Computed values

With rev-vdW-DF2, we obtain for a sheet of GeBiSbTe4 [R3m] (1 layer) a cleavage energy E_cl of 0.35 J/m^2.
With SevenNet-l3i5 (machine-learned potential), we obtain for the neutral Lu vacancy (6-fold site) in LuGaO3 [Cm, No. 8] (relative to the pure elements, supercell of 30 atoms) an energy of formation of 11.07 eV.
With PBE, we obtain for ZnMgO2(10-10) surface [R-3m, No. 166] (thickness t = 5.2 Å) an ionization potential of 4.10 eV.
Calculations on CdAg3(100) surface [Pnnm, No. 58] (thickness t = 7.5 Å) with PBEsol yield a mean nearest-neighbour (NN) spacing of 2.845 Å, a slab thickness d between the centres of the outermost atoms of 6.143 Å and a shortest nearest-neighbor distance of 2.825 Å.
With PBEsol, we obtain for AlGaAs2 [P3m1, No. 156] a unit-cell edge length a of 4.011 Å and a c of 19.80 Å.
When GeP (C2/m) is measured, the band gap is 0.9 eV. Calculations on germanium phosphide (GeP) [C2/m, No. 12] with HSE06@PBE yield a computed max. energy gap near E_F of 0.754 eV and a computed E_LUMO − E_HOMO of 0.754 eV.
With PBEsol, we obtain for Pt2FeMo [P4/mmm, No. 123] a lowest q = 0 optical phonon frequency ν_opt (minus sign if imaginary) of 92.85 1/cm.
Calculations on Pt2Mo-type Ni2V(010) surface (thickness t = 5.3 Å) with PBEsol yield a mean density of states in a window of roughly ±0.2 eV centred on E_F of 1.708 states/eV per atom.
Calculations on a neutral interstitial N atom in NiCo2FeB4 [Amm2, No. 38] (simulation box of 24 atoms) with r²SCAN yield a mean density of states in a window of roughly ±0.4 eV centred on E_F of 0.399 states/eV per atom, a spin polarization near E_F of -1.88 %, a total spin moment per cell of 5.448 μB and a largest on-site spin moment of 1.625 μB.
Calculations on a 2D form of Mn2P2Se5S with PBE (remark: not the ground state) yield a magnetic moment per atom of 0.90 μB/atom.
Calculations on Re4Y2SiGeC2 [Amm2, No. 38] with TPSS (remark: doubtful: it includes the strain energy of another functional's geometry) yield an enthalpy of mixing ΔH_mix from the Cmcm end members YRe2SiC and YRe2GeC of -1.278 meV/atom.
With MACE-MPA-0 (machine-learned potential), we obtain for Nb3Ta [Fm-3m, No. 225] a formation energy of 0.00 eV per atom.
Calculations on a 2D form of Ga2TeS [R3m, No. 160] (2L) with r2SCAN+D3(BJ) (remark: doubtful) yield an ionization potential of 5.68 eV.
Calculations on Cd3Br2Cl4 [P-1, No. 2] with PBE+D3(BJ) yield a static dielectric constant ε_0 of 7.4.
With PET-OMat-S (machine-learned potential), we obtain for Co substituting for Ir in Ti2Ru2IrRhAl2 [I4mm] (1 in 4) a substitution energy E_sub of 1.01 eV.
With PBE+D3(BJ), we obtain for a sheet of Bi4SSe5 [C2/m] (1 layer) a computed bandgap of 0.92 eV.
Calculations on the (001) surface of MgPb [Pmma] (10.7 Å film) with MACE-MPA-0 (machine-learned potential) yield a surface formation energy of 0.36 J/m^2.
With MEAM (force field), we obtain for CoCu [P-3m1] a lowest q = 0 optical phonon frequency ν_opt (minus sign if imaginary) of 88.83 1/cm.
Calculations on BiSbSe3 [R3m] with PBEsol+D3 yield a formation energy of -0.35 eV per atom.
Calculations on InVC2 [R3m] with PET-OMat-S (machine-learned potential) yield a B_0 of 133 GPa.
With r²SCAN, we obtain for AlGaInSbAs2 [Pm, No. 6] a ρ of 5.005 g/cm3, a mean nearest-neighbour (NN) spacing of 2.529 Å, a unit-cell edge length a of 7.322 Å, a lattice constant b of 4.236 Å, a c of 10.34 Å and a cell angle beta (conventional cell) of 90.24 degrees.
In experiments on CoAl2O4 (Fd-3m), the band gap is 3.9 eV (powder, nanostructure, diffuse reflectance). With vdW-DF, we obtain for Zn on the Co site in cobalt aluminate (CoAl2O4) [Fd-3m, No. 227] (1 out of 4) (remark: doubtful) a computed max. energy gap near E_F of 1.078 eV.
With PBE, we obtain for Sc on the Zr site in NbZrSi2 [Pmc2_1, No. 26] (12.5% Sc-doped) a mean density of states in a window of roughly ±0.4 eV centred on E_F of 0.472 states/eV per atom.
With HSE06@PBE, we obtain for a 2D form of Ga2TeSe [P3m1, No. 156] (4L) an ionization potential of 5.01 eV.
With PBEsol, we obtain for Sc on the Ti site in titanium aluminide (TiAl) [P-6m2, No. 187] (1 out of 18) a mean density of states in a window of roughly ±0.4 eV centred on E_F of 1.091 states/eV per atom.
In experiments on Ni (Fm-3m), the mean surface energy is 1.82 J/m². Calculations on fcc nickel(311) surface (thickness t = 9.4 Å) with PBEsol yield a surface formation energy of 2.74 J/m^2.
When bulk GaAs (zincblende, F-43m) is measured, the band gap is 1.4 eV. Calculations on wurtzite gallium arsenide(10-10) surface [P6_3mc, No. 186] (thickness t = 3.5 Å) with GLLB-SC yield a computed bandgap of 2.65 eV.
With PBEsol, we obtain for InScN2 [Pmm2, No. 25] a formation energy of -0.91 eV per atom.
With PBE+D3, we obtain for a neutral Al self-interstitial in AlGa2InSb4 [R3m, No. 160] (relative to the pure elements, supercell of 32 atoms) (remark: doubtful: it includes the strain energy of another functional's geometry) an energy of formation of 1.48 eV.
Calculations on Ca6SnGeO2 [Fm-3m] with PBEsol+D3 yield a B_0 of 64 GPa.
With HSE06@PBE, we obtain for Ag4SeTe(010) surface [Pc, No. 7] (thickness t = 8.7 Å) an ionization potential of 5.35 eV.
In experiments on undoped GeO2 (rutile, P42/mnm), the band gap is 4.68 eV. With PBEsol, we obtain for the neutral O vacancy in rutile germanium dioxide (simulation box of 24 atoms) a computed max. energy gap near E_F of 1.327 eV and a computed E_LUMO − E_HOMO of 1.327 eV.